Calculated properties

Calculations on Ni₃VO₄(AsO₄) in #12 with r2SCAN+U yield a bulk modulus K of 147 GPa.
With r2SCAN+rVV10, we obtain for In4As2Se3 in P3m1 a net magnetization of 0.00 μB/atom.
Calculations on Ba₄O₃ in #166 with r2SCAN yield a volume of 26.2 Å^3/atom.
With r2SCAN+rVV10, we obtain for Pt3CuSnGe3 in Pm a density of 12.06 g cm⁻³, a cohesive energy (E_coh) of 5.10 eV atom⁻¹ and a N(EF) of 0.292 per eV per atom.
With r2SCAN, we obtain for Zn₃Ti₂N₄ in #115 a volume of 12.2 Å^3/atom.
With HSE06, we obtain for NdCuO3 in R-3c (remark: 4f levels left out) a computed VBM–CBM gap of 1.93 eV.
Calculations on the Cs₂SbICl₅(100) surface in #123 with r2SCAN (remark: may be polar) yield a surface energy of 0.12 J m-2.
With r2SCAN, we obtain for the (110) surface of MnCoRhSi in F-43m a surface energy of 2.04 J m-2.
With r2SCAN+U+rVV10, we obtain for SnVF₄ in #14 a max. atomic moment of 2.23 μ_B, a μ_0M_s of 0.00 T and an energy of the lowest non-ferromagnetic order relative to the ferromagnetic state of -3 meV per magnetic atom.
Calculations on the Ca₈CoBi₃N₃(001) surface in #123 with r2SCAN+rVV10 yield a surface energy of 0.97 J m-2.
With r2SCAN+rVV10, we obtain for ZnGeAs₂ in #216 a volume of 22.5 Å^3/atom. As measured, ZnGeAs2 (I-42d) has a volume of 22.40 Å³/atom (diffraction).
Calculations on KFe₂Se₃ in #63 with r2SCAN+rVV10 yield a formation energy from the elements of -0.76 eV atom⁻¹.
Calculations on AlTe2I in I212121 with r2SCAN yield a net magnetization of 0.00 μB/atom.
With r2SCAN, we obtain for Zr₉C in #164 a formation energy from the elements of -0.20 eV atom⁻¹.
Calculations on RbBF₄ in #62 with r2SCAN yield a density of 3.15 g cm⁻³, a decomposition energy (negative if stable) of -299 meV/atom and a cohesive energy (E_coh) of 5.00 eV atom⁻¹.
Calculations on GeMo₂N₄ in #31 with r2SCAN yield a formation energy from the elements of -0.37 eV atom⁻¹.
Calculations on Cr7N in P4/nmm with r2SCAN yield a volume of 12.0 Å^3/atom.
With the RPA on a second structure type (on r2SCAN's orbitals), we obtain for LiAt in #194 a RPA total energy of the NaCl-type polymorph relative to this structure of 18 meV/atom and an absolute RPA energy difference from the rock-salt structure of 18 meV/atom.
With r2SCAN, we obtain for V₂MnCo₃Si₂ in #224 a shear modulus G of 122 GPa and an E of 315 GPa.
With r2SCAN, by a search for non-collinear orders, we obtain for Sr₁₁Ru₁₀O₃₃ in #2 a M_tot (noncollinear) of 0.00 μB per formula unit.
Calculations on SnMo₂O₆ in #31 with r2SCAN+U+rVV10 (remark: the magnetic order is undecided) yield a net magnetization of 0.44 μB/atom.
With r2SCAN, we obtain for the (001) surface of ScKr2F7 in P4mm a surface energy of 0.17 J m-2.
Calculations on Mg₃CoFeS₅ in #1 with r2SCAN yield a formation energy from the elements of -1.15 eV atom⁻¹.
With r2SCAN, we obtain for ThCo₂ in #131 a density of 10.46 g cm⁻³, a cohesive energy (E_coh) of 5.20 eV atom⁻¹ and a N(EF) of 0.639 per eV per atom.
With r2SCAN, we obtain for LaB₆ in #221 a formation energy from the elements of -0.63 eV atom⁻¹. In the lab, it shows a formation enthalpy of -400.4 kJ/mol, or -0.5928 eV/atom (298 K, solution calorimetry in Pt).
Calculations on the FeWN₂(10-14) surface in #194 with r2SCAN yield a surface energy of 2.35 J m-2.
Calculations on MnZn2Ga2P4 in Cm with r2SCAN+rVV10 yield a volume of 19.1 Å^3/atom.
With r2SCAN+rVV10, we obtain for MnGeS3 in P-1 a formation energy from the elements of -0.66 eV atom⁻¹.
Calculations on Mn₂Al₁₃ in #2 with r2SCAN yield a bulk modulus K of 86 GPa.
With r2SCAN0, we obtain for SiO₂ in #217 a net magnetization of 0.00 μB/atom.
With r2SCAN+rVV10, we obtain for CuAuTa₂Se₅ in #11 a density of 8.85 g cm⁻³, a decomposition energy (negative if stable) of 69 meV/atom, a cohesive energy (E_coh) of 4.87 eV atom⁻¹ and a N(EF) of 0.28 per eV per atom.
With r2SCAN, we obtain for Ca₅CAs₂ in #14 a volume of 25.1 Å^3/atom.